Ru₂NiSc₂Si (#63) / DFT-PBEsol / shear modulus: 68 GPa / Young's modulus: 182 GPa
chalcopyrite zinc germanium arsenide (#122), Hᵢ / the study of a defect (r2SCAN, against HSE06's band edges) / defect's formation energy in mid-gap, under the growth that favours it: 1.80 eV
In₂Hf₂N (#166) / DFT-r2SCAN / shear modulus: 49 GPa / Young's modulus: 130 GPa
CrSnAsO6 (P42nm) / r2SCAN+U / shear modulus: 120 GPa / Young's modulus: 306 GPa
Ga₃Fe₃Ba (#11) / DFT-PBEsol / largest atomic moment: 2.17 μB / magnetisation: 0.00 T / size of the spin polarisation at Fermi level: 0.00 % / lead of parallel spins over the best other order: -4 meV per magnetic atom
dicobalt boride (#140) / DFT-r2SCAN / largest atomic moment: 1.43 μB / size of the spin polarisation at Fermi level: 45 % / lead of parallel spins over the best other order: 46 meV per magnetic atom; vs observed: ordered moment 0.81 μB (single crystal, for Co, magnetometry)
InNbMoO7 (Pca21), (010) surface / r2SCAN+rVV10 / semilocal ionisation energy: 8.98 eV / semilocal electron affinity: 6.24 eV
Li4Pt7As6 (Im-3m) / DFT-r2SCAN / volume: 16.1 Å³/atom
YSb₃Se₆ (001) (#11) / r2SCAN+rVV10 / ionization energy: 5.54 eV
Ti₅Ca₃O₁₂ (#167) / r2SCAN+U / bulk modulus: 123 GPa
SnAgBaKTe₄ (#23) / DFT-r2SCAN / density: 5.56 g/cm³ / energy above competing phases: 25 meV/atom / cohesive energy: 3.15 eV/atom
Mo₃C (#129) / DFT-PBEsol / energy of formation: -0.02 eV/atom
RbAuSe3 (C2/c) / G0W0 with spin-orbit coupling / calculated band gap: 2.10 eV
magnesium tantalate (#150) / DFT-HSE06 / volume: 11.5 Å³/atom; vs observed: MgTa2O6 (P42/mnm): volume 11.38 Å³/atom (diffraction)
As4S3 (R3m) / r2SCAN+rVV10 / shear modulus: 9 GPa / Young's modulus: 21 GPa
Zr₂TeO₆ (#14) / HSEsol / energy of formation: -2.77 eV/atom
Sn₃Ag₂PtNa₃ (010) (#62) / DFT-r2SCAN / surface energy: 0.55 J/m2
Ge₈Se₇S (112̄) (#9) / r2SCAN+rVV10 / surface energy: 0.42 J/m2
Pd₂Se (#139) / DFT-r2SCAN / volume: 20.7 Å³/atom
Cu₄₉Ni₂Ge₆ (0001) (#148) / DFT-r2SCAN (remark: on (0001), next to Cu) / barrier to splitting adsorbed H2O in r2SCAN: 1.21 eV / barrier to splitting gaseous H2O in r2SCAN: 0.92 eV / energy of H2O's fragments side by side in r2SCAN: -0.43 eV / transition-state energy for splitting H2O in r2SCAN: 0.92 eV
In₄Cd₇Ag₄LiSe₁₅I (#1) / HSEsol / calculated band gap: 1.31 eV
TiLa₂Te₄Se (#62) / r2SCAN+rVV10 / net moment: 0.00 μB/atom
V₃Pb₄AgO₁₂ (213̄0) (#173) / DFT-r2SCAN (remark: perhaps lowered by a distortion) / surface energy: 0.54 J/m2
Sn₂CdMgAs₄ (102) (#82) / r2SCAN+rVV10 / surface energy: 0.75 J/m2